Computed values

With SevenNet-l3i5 (machine-learned potential), we obtain for CdAlGaTe4 (space group I-4) a volume of 33.9 Å³/atom. Calculations on MoSTe (space group P3m1) (+1.5% biaxial strain in the (0001) plane, other dimensions held) with PBE+rVV10L yield a density of states within about 0.4 eV of the Fermi level of 0.122 states/eV per atom. With PET-OMat-S (machine-learned potential), we obtain for Ca₂AlNbS₆ (space group R3) an elastic constant C44 of 16.08 GPa, a Poisson's ratio (Hill average) of 0.283, a longitudinal speed of sound in a polycrystal of 5.163 km/s, a transverse speed of sound in a polycrystal of 2.839 km/s and an elastic Debye temperature of 327.4 K. With DFT-PBE, we obtain for La$_4$LuSc$_3$O$_{12}$ (space group P$\bar{1}$) (+3% shear strain between [010] and [100]) a mean electron effective mass of 1.39 m_e. With HSE06@PBE, we obtain for ordered Al$_{0.75}$In$_{0.25}$N (space group Cm) (-1.5% uniaxial strain along [010]) a calculated smallest direct gap of 3.433 eV. Calculations on ordered Mg$_{0.5}$Zn$_{0.5}$Se (space group P6$_3$mc) with PBEsol+D3(BJ) yield a mean electron effective mass of 0.13 m_e. With hybrid DFT (HSE06), we obtain for ordered In$_{0.5}$Ga$_{0.5}$P$_{0.75}$As$_{0.25}$ (space group R3m) a calculated band gap of 1.06 eV. Calculations on CdZnSe2 (space group P3m1) (-1% uniaxial strain along [1-100]) with DFT-PBEsol yield a lattice constant a of 4.102 Å, a lattice constant c of 6.851 Å, a density of 5.543 g/cm³, a mean distance to the nearest neighbour of 2.489 Å, a shortest distance from Cd to its first shell of neighbours of 2.596 Å and a longest distance from Cd to its first shell of neighbours of 2.625 Å. With DFT (r2SCAN), we obtain for ordered W$_{0.5}$Mo$_{0.5}$SeTe (space group P$\bar{6}$m2) (remark: doubtful: it includes the strain energy of another functional's geometry) a formation energy of -0.43 eV/atom. Calculations on Mn2Fe3PdNi4 (space group P4mm) (+1.5% uniaxial strain along [110]) with DFT-PBE yield a density of states within about 0.2 eV of the Fermi level of 0.798 states/eV per atom, a spin polarisation near the Fermi level of -53.43 %, a largest spin moment on one atom of 3.549 μB, an energy relative to the unstrained cell of 1.175 meV/atom and a uniaxial stress, positive in tension of 1.913 GPa. With DFT (r2SCAN), we obtain for TiWC (space group P3m1) (+2% biaxial strain in the (10-10) plane) (remark: doubtful) a density of states within about 0.2 eV of the Fermi level of 0.222 states/eV per atom. With DFT-PBE, we obtain for Hf$_5$SiN$_8$ (space group F$\bar{4}$3m) a mean electron effective mass of 1.17 m_e. With SevenNet-0 (machine-learned potential), we obtain for Fe$_2$RhNi$_5$ (space group Pmmm) a bulk modulus of 174 GPa. Calculations on SnWO5 (space group Pm) with DFT-PBE (remark: doubtful) yield a hole mass (harmonic mean over directions) of 2.050 m_e. With revPBE+D3(BJ), we obtain for a sheet of GeC (+1.6% uniaxial strain along a shortest lattice vector) an electron affinity of 2.61 eV. Calculations on Nb$_2$Si$_3$C$_3$Sn$_2$ (space group P3m1) with rev-vdW-DF2 yield a density of 5.830 g/cm³, a mean distance to the nearest neighbour of 2.108 Å, a lattice constant a of 3.133 Å, a lattice constant c of 18.21 Å and a mean distance from the Nb site to its first shell of neighbours of 2.697 Å. With EAM (force field), we obtain for Fe$_2$Ni$_5$ (space group R$\bar{3}$m) an elastic constant C44 of 76.42 GPa, a Poisson's ratio (Hill average) of 0.319, a longitudinal speed of sound in a polycrystal of 5.712 km/s, a transverse speed of sound in a polycrystal of 2.947 km/s and an elastic Debye temperature of 443.1 K. Calculations on Ta$_2$O$_5$ (space group Cm) with DFT (LDA) (remark: doubtful: it includes the strain energy of another functional's geometry) yield a formation energy of -3.12 eV/atom. Experimentally, Ta2O5 (phase not stated) has a formation enthalpy of -489 kcal/mol (298 K). Calculations on ZnSiAsSb (space group R3m) (+1% biaxial strain in the (0001) plane) with SevenNet-l3i5 (machine-learned potential) yield an energy relative to the unstrained cell of 1.056 meV/atom and a mean in-plane stress, positive in tension of 0.672 GPa. With DFT-PBEsol, we obtain for HgPbSTe (space group R3m) a volume of 31.1 Å³/atom. Calculations on Fe2PtPdNi8 (space group Pm) with EAM (force field) yield a shear modulus (Hill average) of 62.42 GPa, a Young's modulus (Hill average) of 167.1 GPa, a Poisson's ratio (Hill average) of 0.339, a longitudinal speed of sound in a polycrystal of 4.918 km/s, a transverse speed of sound in a polycrystal of 2.427 km/s and an elastic Debye temperature of 359.1 K. Calculations on RuSi$_2$ (space group Fm$\bar{3}$m) (on the lattice of CoSi2) with MACE-MPA-0 (machine-learned potential) (remark: without LO-TO splitting) yield a highest zone-center phonon frequency of 405 cm-1. Calculations on a sheet of GeSSe with LAK (remark: doubtful) yield an ionization energy of 6.14 eV. With DFT (r2SCAN), we obtain for a sheet of WS$_2$ (-2% biaxial strain in its plane) an electron affinity of 3.72 eV. Calculations on a sheet of PtSe$_2$ with DFT-PBEsol yield a calculated smallest direct gap of 1.484 eV. With DFT-PBE, we obtain for CoNiSi2 (space group Pmc21) (+3% biaxial strain in the (010) plane, other dimensions held) a density of states within about 0.2 eV of the Fermi level of 0.378 states/eV per atom and a mean in-plane stress, positive in tension of 10.88 GPa. With rigid-ion Morse (force field), we obtain for ordered Mg$_{0.5}$Zn$_{0.5}$O (space group P4/mmm) a volume of 9.3 Å³/atom. With DFT-PBE, we obtain for CsCl-type CsBr (space group Pm-3m) (remark: without LO-TO splitting) a highest zone-center phonon frequency of 55 cm-1. In experiments on it, the highest zone-centre phonon is 76.39 cm⁻¹ (measured phonon dispersion). With DFT-PBE, we obtain for MgCo$_{16}$Al$_{12}$ (space group I$\bar{4}$3m) a net magnetic moment of 0.63 μB/atom. With DFT (LDA), we obtain for ordered GaTe$_{0.5}$S$_{0.5}$ (space group R$\bar{3}$m) a density of states within about 0.2 eV of the Fermi level of 0.458 states/eV per atom and a mean Fermi velocity of 8.034 10⁵ m/s. With DFT-PBE, we obtain for Ag$_5$CuSn$_2$ (space group Pm) (+1% uniaxial strain along [100]) a density of states within about 0.2 eV of the Fermi level of 0.270 states/eV per atom. With DFT (LDA), we obtain for 2H-MoS2 (space group P63/mmc) (at 1 GPa) an elastic constant C33 of 89.71 GPa and an elastic constant C44 of 26.97 GPa. Experiment gives MoS2 (P63/mmc) at ambient pressure a C33 of 52 GPa and a C44 of 18.9 GPa.